| Formula | Space group | Case | Method | Remark | Volume [Å³/atom] | experiment |
|---|---|---|---|---|---|---|
| hexagonal KZnAs | P63/mmc | - | PET-OMat-S (machine-learned potential) | - | 27 | volume = 26.43 Å³/atom (diffraction) |
| tetragonal Ti3WAl2 | P4/mmm | - | r2SCAN | - | 16 | - |
| monoclinic FeCr2S4 | C2/m | under an applied pressure of 12 GPa | PBEsol | - | 12 | FeCr2S4 (Fd-3m) at ambient pressure: volume = 17.85 Å³/atom (diffraction) |
| orthorhombic LuHgOS | Cmme | - | SevenNet-0 (machine-learned potential) | - | 19 | - |
| monoclinic Cs2RbIr3S6 | Cm | - | TM | - | 22 | - |
| monoclinic Ba2CuAuO4 | C2/m | - | PBEsol | - | 17 | - |
| tetragonal GeSe2 | I-42d | biaxially strained by +3% in the (110) plane | r2SCAN | - | 29 | - |
| Ti4Ni4In2BiSb | I-4 | -0.5% biaxial strain in the (001) plane | HSEsol | - | 17 | - |
| NiCuTe | P4/nmm | - | LDA | - | 15 | - |
| WRu3 | P63/mmc | - | r²SCAN+SOC | - | 14 | - |
| monoclinic ordered Sn0.5Ge0.5As | Cm | - | MACE-MPA-0+D3(BJ) (machine-learned potential) | - | 25 | - |
| PdNiAuIn | Pmmm | - | SevenNet-0 (machine-learned potential) | doubtful: it relaxed to a cell whose proportions differ from the given one's by over 8% | 16 | - |